First-principles data

We ran HSE06 hybrid DFT on Br2Eu (space group P4/n) and found that its calculated least direct gap is 3.35 eV.
We ran HSE06 hybrid DFT on Cl6MgSr2 (space group P21/c) and found that its calculated least direct gap is 6.97 eV and its calculated band gap with spin-orbit coupling is 6.96 eV.
We ran HSE06 hybrid DFT on Am2BrO2 (space group C2/m) and found that its calculated least direct gap is 0.48 eV.
We ran HSE06 hybrid DFT on OPb (space group Fmm2) and found that its calculated least direct gap is 2.98 eV, its calculated band gap with spin-orbit coupling is 2.57 eV and its calculated least direct gap with spin-orbit coupling is 2.83 eV. As measured, OPb (P4/nmm) has a smallest direct gap of 2.84 eV (300 K, optical absorption). As measured, OPb (phase not stated) has a band gap of 2.8 eV.
When Sc4N2Se3 (space group C2/m) is calculated with HSE06 hybrid DFT, the calculated least direct gap is 2.37 eV and the calculated band gap with spin-orbit coupling is 2.22 eV.
We ran r2SCAN+U on Br6CaCs2Pu (space group Fm-3m) and found that its calculated least direct gap is 0.80 eV and its calculated band gap with spin-orbit coupling is 0.43 eV.
When K2SbScTe4 (space group P2/m) is calculated with r2SCAN+rVV10, the calculated least direct gap is 1.41 eV and the calculated band gap with spin-orbit coupling is 1.24 eV.
When Cl4I2Rb2Th (space group I4/mmm) is calculated with HSE06 hybrid DFT, the calculated least direct gap is 5.04 eV, the calculated band gap with spin-orbit coupling is 4.73 eV and the calculated least direct gap with spin-orbit coupling is 4.73 eV.
We ran HSE06 hybrid DFT on KAgCdSe2 (space group Cmme) and found that its calculated least direct gap is 2.41 eV and its calculated band gap with spin-orbit coupling is 2.17 eV.
We ran HSE06 hybrid DFT on C9H6OS (space group Pc) and found that its calculated least direct gap is 3.53 eV and its calculated band gap with spin-orbit coupling is 3.53 eV.
When Li2SrVCl6 (space group R3) is calculated with HSE06 hybrid DFT, the calculated least direct gap is 4.48 eV.
We ran HSE06 hybrid DFT on Bi2Na2Rb3Tl (space group P3m1) and found that its calculated least direct gap is 1.06 eV, its calculated band gap with spin-orbit coupling is 0.39 eV and its calculated least direct gap with spin-orbit coupling is 0.47 eV.